Simulation summary

r2SCAN+rVV10 predicts that Pt (Fm-3m) has an average DOS within approximately ±0.2 eV of the Fermi level of 1.730 states/eV per atom and a mean Fermi velocity ⟨vF⟩ of 4.412 10⁵ m/s.

PBEsol predicts that LiInSe₂ (P3m1, trigonal) has a Hill-averaged shear modulus GH of 11.49 GPa, an E_Hill of 30.69 GPa, a c11 of 58.57 GPa, a c12 of 31.20 GPa, a c13 of 16.88 GPa and a c33 of 41.47 GPa.

PBE gives HfV₂O₆ (C2, monoclinic) an average DOS within approximately ±0.2 eV of the Fermi level of 0.217 states/eV per atom, a spin polarisation in the vicinity of the Fermi level of 99.86 % and a maximum local spin moment of 1.041 μB.

PBE predicts that NbNO (I41md) has a volume of 13 Å³ per atom. As measured, NbNO (P21/c) has a volume of 10.65 Å³/atom (diffraction).